r2SCAN meta-GGA gives NaPaN2 in I41/amd (nonmagnetic calculation) a bulk modulus K of 138 GPa.
r2SCAN meta-GGA predicts that Lu2Ir3B6 in Cmmm has a volume per atom of 12 Å3/atom.
HSE06 hybrid DFT predicts that Th2Ti2Sn2O3 in I4/mmm has a calculated bandgap of 0.0 eV.
HSE06 hybrid DFT predicts that Cu2ZnTiSe4 in I-42m has a calculated bandgap of 1.4 eV.
r2SCAN meta-GGA gives CsCaZrF7 in Cmcm an E_form of -4.0 eV/atom.
r2SCANh predicts that Na3AgS2 in Ibam has a calculated bandgap of 3.3 eV.
GGA-PBE gives Ag4BiTa3O12 in R-3 a calculated bandgap of 0.0 eV.
r2SCAN meta-GGA predicts that Ti3O2 in Amm2 has an E_form of -2.3 eV/atom.
r2SCAN meta-GGA gives rock-salt calcium selenide in Fm-3m a fixed-lattice temperature coefficient of the bandgap dE_g/dT around 300 K using r2SCAN phonons of -0.303 meV/K.
In experiments on CsNaSe (P4/nmm), the volume is 33.56 Å³/atom (diffraction). GGA-PBE gives CsNaSe in P4/nmm a volume per atom of 35 Å3/atom.
r2SCAN meta-GGA gives AgGaCl4 (silver tetrachlorogallate) in P-42c a density of 2.95 g/cm³ and an atomisation energy per atom of 2.94 eV/atom.
HSE06 hybrid DFT gives KReN2 in P63/mmc a calculated direct gap E_g^dir of 2.34 eV.
GGA-PBE predicts that Sm2ZrN3 in P-3m1 has a volume per atom of 15 Å3/atom.
HSE06 hybrid DFT gives In2CrTe4 in I4/m a calculated bandgap of 1.8 eV.
r2SCAN meta-GGA predicts that cubic perovskite rubidium manganese fluoride has an E_form of -3.0 eV/atom.
r2SCAN meta-GGA predicts that InIr3S6 in P2 has a net spin moment of 0.0 μB per atom.
r2SCAN meta-GGA gives VPS3 (vanadium phosphorus trisulfide) in C2/m a density of 2.92 g/cm³, an energy relative to competing phases of -45 meV atom⁻¹ and an atomisation energy per atom of 4.17 eV/atom.
GGA-PBE gives Nb2N3 in Pnma a volume per atom of 10 Å3/atom.
r2SCAN meta-GGA gives Yb3Mg3Ga2Ge in P-62m a modulus of rigidity (G) of 37 GPa and a tensile modulus of 90 GPa.
GGA-PBE predicts that TiTaCo in Fddd has an energy relative to competing phases of 31 meV atom⁻¹.
r2SCAN meta-GGA predicts that CaHg2 in I4/mmm has a volume per atom of 25 Å3/atom.
GGA-PBE predicts that YScH4 in P4/mmm has an E_form of -0.7 eV/atom.
r2SCAN+rVV10 predicts that Cs4AsI in P21/m has a density of 4.32 g/cm³, an energy relative to competing phases of 14 meV atom⁻¹ and an atomisation energy per atom of 2.17 eV/atom.
r2SCAN+rVV10 predicts that Mg2SeI2 in P-3m1 has a volume per atom of 28 Å3/atom.
When BaBr2·2H2O (C2/c) is measured, the formation enthalpy is -1365.2 kJ/mol for BaBr2(H2O)2 (298 K). r2SCAN meta-GGA gives BaBr2·2H2O in C2/c an E_form of -1.6 eV/atom.
HSE06+D3 predicts that RuTcI4Cl2 in C2/m has an E_form of -0.4 eV/atom.
r2SCAN+rVV10 predicts that CsSCN (cesium thiocyanate) in Pnma has a net spin moment of 0.0 μB per atom.
r2SCAN meta-GGA predicts that BaNi4BeAs3 in Cmcm has a volume per atom of 15 Å3/atom.
r2SCAN meta-GGA predicts that V9Ir3Si4 in P-4m2 has a maximum atomic magnetic moment μ_max of 0.53 μ_B, a μ_0M_s of 0.00 T, an abs(P(E_F)) of 0.0 % and an energetic preference for ferromagnetism over the lowest-lying alternative ordering of -7.7 meV per magnetic atom.
Measurements on LiPN2 (I-42d) find a volume of 9.31 Å³/atom (diffraction). HSEsol gives LiPN2 in I-42d a volume per atom of 9 Å3/atom.
r2SCAN meta-GGA predicts that EuThF6 in P-6m2 has a volume per atom of 14 Å3/atom.
HSE06 hybrid DFT predicts that GeCl2 in P42/mnm has a calculated bandgap of 2.7 eV.